Crystal  Symmetry  Case  Theory  Remark  Result  observed
monoclinic ordered TiSi₀.₅Ge₁.₅  C2  -  PET-MAD-S 1.6 (machine-learned potential)  -  mixing enthalpy with respect to Fddd TiSi₂ and Fddd TiGe₂ 18.12 meV atom⁻¹  -
orthorhombic ordered Si₀.₅Ge₀.₅O₂  Cmmm  (010) face, 9.2 Å thick film  DFT (PBEsol)  -  CBM depth below vacuum 5.53 eV  -
cubic ScPt₇  Fm-3m  neutral interstitial O atom, 32-atom host supercell  HISS  -  average DOS within approximately ±0.4 eV of the Fermi level 0.605 states/eV per atom  -
triclinic In₃S₄  P-1  neutral S vacancy (4-fold site), 35-site supercell, μ_In at the In-rich limit  PET-MAD-S 1.6 (machine-learned potential)  -  E_form -0.02 eV  -
rhombohedral FeCo₃Ni₃  R3m  -  MACE-MPA-0 (machine-learned potential)  -  minimum optical phonon frequency ω_min at the Γ point (imaginary modes negative) 63.35 1/cm  -
Ca4LaY3Te8  R-3m  Br substituting for Te (next to 3 Ca, 1 La and 2 Y), 1 in 16  DFT (r2SCAN)  -  average DOS within approximately ±0.4 eV of the Fermi level 0.449 states/eV per atom  -
rhombohedral CdIn₄As₄Se  R3m  substitutional S impurity at the As site (site 1 of 4), 1 of 16 replaced  r²SCAN+rVV10  doubtful  ΔE_sub -0.29 eV  -
LaNiSb  P63/mmc  (11-20) surface, 10.9 Å film  DFT-LDA  -  average DOS within approximately ±0.2 eV of the Fermi level 0.306 states/eV per atom  -
hexagonal ThCd₂  P6/mmm  (10-11) face, 10.6 Å thick film  DFT (PBEsol)  doubtful  average DOS within approximately ±0.2 eV of the Fermi level 0.756 states/eV per atom  -
monoclinic Hg₂Zn₂STe₃  Cm  (010) face, 4.3 Å thick film  DFT (r2SCAN)  -  CBM depth below vacuum 3.43 eV  -
monoclinic ordered Cd₀.₂₅Zn₀.₇₅S  Cm  (010) face, 9.6 Å thick film  hybrid DFT (HSE06)  -  calculated minimum direct band gap 3.344 eV  Cd0.25Zn0.75S (alloy, P63mc): band gap 3.2 eV (film, optical absorption)
monoclinic Y₂RhSi₂  C2/m  (010) face, 4.2 Å thick film  WC  doubtful: it includes the strain energy of another functional's geometry  surface energy 1.83 J/m^2  -
1T-TiS2  P-3m1  Ca substituting for Ti, 1 in 9  DFT (PBEsol)  doubtful: it includes the strain energy of another functional's geometry  ΔE_sub 2.04 eV  -
tetragonal TiNbAu  P4/nmm  (001) face, 9.2 Å thick film  DFT (r2SCAN)  -  average DOS within approximately ±0.2 eV of the Fermi level 1.158 states/eV per atom  -
hexagonal AgIn₃  P-6m2  (11-20) face, 9.7 Å thick film  DFT (r2SCAN)  doubtful: the cells may differ in a second way, such as a distortion that only some of them made, so their differences needn't come from the stated change  surface energy 0.30 J/m^2  -
tetragonal Mg₂Ir₅B₂Ge  P4/mbm  substitutional C impurity at the B site, 1 of 8 replaced  DFT (r2SCAN)  -  ΔE_sub 2.67 eV  -
monoclinic Y₄ScSe₇  Cm  neutral Se vacancy (site 4 of 7), 36-atom host supercell  DFT (r2SCAN)  -  mean outward displacement of first-shell atoms from the defect site 0.066 Å; greatest distance moved by any host atom 0.114 Å  -
tetragonal Ti₂WAl  P4/mmm  (110) face, 6.8 Å thick film  hybrid DFT (HSE06)  -  average DOS within approximately ±0.2 eV of the Fermi level 0.925 states/eV per atom  -
trigonal CaZn₂Bi₂  P-3m1  (10-11) face, 3.5 Å thick film  DFT (r2SCAN)  -  mean NN distance 2.857 Å; z_max − z_min of the slab's atomic positions 1.553 Å; min. internuclear distance 2.736 Å  -
LaAuS2  R-3m  (10-10) surface, 7.7 Å film  BEEF-vdW  -  ionization potential (IP) 4.64 eV  -
tetragonal Cd₅OS₄  I-4m2  (100) face, 6.1 Å thick film  hybrid DFT (HSE06)  doubtful: the cells may differ in a second way, such as a distortion that only some of them made, so their differences needn't come from the stated change  calculated minimum direct band gap 1.960 eV  -
rhombohedral LiLa₂FeO₆  R-3  substitutional Zn impurity at the Fe site, 1 of 4 replaced  DFT (r2SCAN)  not the ground state  calculated width of the largest electronic gap close to EF 0.478 eV  -
Li2La4AgAuO4Se4  I-42m  -  DFT (PBEsol)  -  direction-averaged hole mass mh (harmonic mean) 0.482 mₑ; mixing enthalpy with respect to P-4m2 LiLa₂AgO₂Se₂ and P-4m2 LiLa₂AuO₂Se₂ -0.199 meV atom⁻¹  -
orthorhombic BaCaZnP₂  Cmc2₁  -  r²SCAN+rVV10  -  direction-averaged hole mass mh (harmonic mean) 0.352 mₑ  -
monoclinic PtPd₃Se₈  C2/m  -  r²SCAN+D3(BJ)  -  formation energy per atom -0.35 eV atom⁻¹  -
monoclinic HfNbNiSi₂  C2/m  (010) face, 3.8 Å thick film  N12  doubtful: it includes the strain energy of another functional's geometry  surface energy 2.78 J/m^2  -
Nb2AlC MAX phase  P63/mmc  Fe substituting for Al, 25% Fe  DFT (r2SCAN)  -  lattice constant a 3.104 Å; unit-cell parameter c 13.76 Å; ⟨dNN⟩ (dopant site, 12-fold coordination) 2.912 Å; relative variation of the volume per atom -1.293 %  -
triclinic AgAuHg₂S₂  P-1  -  DFT (r2SCAN)  doubtful: two programs disagree under PBEsol  average distance from Au to its 2 nearest neighbors 2.312 Å  -
tetragonal Ta₃V₂C₅  I4/mmm  -  PET-OMAD-S (machine-learned potential)  -  volume per atom 10.2 A^3/atom  -
monoclinic Mg₂Pb₃S₅  C2/m  substitutional Na impurity at the Mg site, 1 of 6 replaced  rev-vdW-DF2  doubtful: it includes the strain energy of another functional's geometry  ΔE_sub 1.14 eV  -
monoclinic ordered WS₁.₄Se₀.₆  Cm  nanosheet, 2-layer slab  rVV10  doubtful  ionization potential (IP) 5.16 eV  -
hexagonal HfAuAl  P-6m2  neutral Hf vacancy, relative to the pure elements, supercell of 36 atoms  hybrid DFT (HSE06)  doubtful: it includes the strain energy of another functional's geometry  E_form 2.85 eV  -